{"compound": "Pb5S3SeTe", "space_group": "R3m", "system": "In substituting for Pb (site 1 of 5), 1 in 20", "method": "PBEsol", "a [Å]": 4.269, "c [Å]": 52.05, "⟨d_NN⟩ (dopant site, 6-fold coordination) [Å]": 2.745, "relative change in volume per atom [%]": -0.904}
{"compound": "Cu3NF3", "space_group": "Pm-3m", "method": "PBEsol", "a [Å]": 4.148}
{"compound": "KPt2Se3", "space_group": "R-3m", "method": "r2SCAN", "a [Å]": 7.425, "c [Å]": 19.42}
{"compound": "Ga2SbP", "space_group": "P-4m2", "system": "Te substituting for P, 1 in 8", "method": "PBEsol", "a [Å]": 4.136, "c [Å]": 5.805, "⟨d_NN⟩ (dopant site, 4-fold coordination) [Å]": 2.754, "relative change in volume per atom [%]": 3.232}
{"compound": "manganese chromite", "space_group": "F-43m", "method": "PBEsol", "a [Å]": 8.360}
{"compound": "yttrium tantalate", "space_group": "P2_1", "experimental value": "YTaO4 (phase not stated): density = 7.5 g/cm³ (Nb-activated phosphor)", "method": "PBE", "a [Å]": 5.199, "length of lattice vector b [Å]": 5.219, "c [Å]": 5.427, "volumetric mass density [g/cm^3]": 7.601, "average nearest-neighbor distance ⟨d_NN⟩ [Å]": 2.042, "lattice angle β of the conventional cell [degrees]": 97.88}
{"compound": "ordered PtGe0.5Si0.5", "space_group": "Pmc2_1", "system": "Ga substituting for Ge, on 1 of 8 sublattice sites", "method": "LDA", "a [Å]": 3.625, "length of lattice vector b [Å]": 5.986, "c [Å]": 5.617, "⟨d_NN⟩ (dopant site, 8-fold coordination) [Å]": 2.635, "relative change in volume per atom [%]": -0.283}
{"compound": "ordered Zr0.75Ti0.25N", "space_group": "Pm-3m", "method": "PBE", "a [Å]": 4.529}
{"compound": "titanium orthosilicate", "space_group": "C2", "method": "PBEsol", "a [Å]": 5.593, "length of lattice vector b [Å]": 9.686, "c [Å]": 9.082, "lattice angle β of the conventional cell [degrees]": 90.00}
{"compound": "ordered Sn0.5Si0.5O2", "space_group": "P2_1", "system": "Ge substituting for Sn, on 1 of 6 sublattice sites", "method": "PBEsol", "a [Å]": 5.212, "length of lattice vector b [Å]": 8.823, "c [Å]": 5.266, "relative change in volume per atom [%]": -2.222}
{"compound": "ordered Ge0.8Si0.2", "space_group": "Imm2", "method": "r2SCAN", "a [Å]": 3.980, "length of lattice vector b [Å]": 19.87, "c [Å]": 5.615}
{"compound": "orthorhombic tridymite (SiO2)", "space_group": "C2221", "experimental value": "a = 5.034, b = 8.755, c = 8.212 Å (diffraction, on the paper's own axes), density = 2.26 g/cm³ (α-tridymite, natural mineral)", "method": "PBE", "a [Å]": 5.033, "length of lattice vector b [Å]": 8.902, "c [Å]": 8.379, "volumetric mass density [g/cm^3]": 2.126, "average nearest-neighbor distance ⟨d_NN⟩ [Å]": 1.621, "minimum nearest-neighbour distance [Å]": 1.616}